First-principles data

sulvanite copper niobium selenide [P-43m, cubic] / HSE06 / computed lowest direct bandgap 2.74 eV; vs observed: smallest direct gap 2.45 eV (powder, optical absorption)
Tl2PtF6 [P-3m1, trigonal] / r²SCAN / computed lowest direct bandgap 2.82 eV
SrMgCl4 [I41/a, tetragonal] / HSE06 / computed lowest direct bandgap 6.70 eV
Ba6BiP3 [Pmn21, orthorhombic] / HSE06 / computed lowest direct bandgap 1.36 eV
Mg2NbN3 [P21/c, monoclinic] / HSE06 / computed lowest direct bandgap 2.46 eV / D_calc 4.87 g/cm³ / energy relative to the most stable decomposition products 11 meV/atom
Y2V2O7 [Fd-3m] / r²SCAN+U / computed lowest direct bandgap 0.65 eV / computed band gap including spin-orbit coupling 0.48 eV
SrCuSF [P4/nmm, tetragonal] / HSE06 / computed lowest direct bandgap 2.81 eV / D_calc 4.94 g/cm³ / energy relative to the most stable decomposition products -20 meV/atom; vs observed: band gap 3.1 eV
MnVO4 [Cmcm, orthorhombic] / HSE06 / computed lowest direct bandgap 2.96 eV / D_calc 4.00 g/cm³ / energy relative to the most stable decomposition products 9 meV/atom